First-principles data

With r2SCAN+SOC, we obtain for ZrRb2Cl4Br2 (010) (C2/m, No. 12) (10.9 Å film) a calculated direct gap Eg,dir of 3.522 eV. In experiments on bulk ZrRb2Cl4Br2 (alloy, Fm-3m), the optical gap is 3.78 eV (optical band gap). Calculations on MoSnPtS6 (P312, No. 149) with r2SCAN+rVV10 yield a calculated direct gap Eg,dir of 0.394 eV. Calculations on a 2D sheet of BiAsSe3 (R3m, No. 160) (3 layers) with HISS yield a calculated direct gap Eg,dir of 1.012 eV. With HISS, we obtain for a (110)-oriented film of PdBaTe (about 11 Å thick (on the ordered crystal's own axes)) a calculated direct gap Eg,dir of 1.284 eV.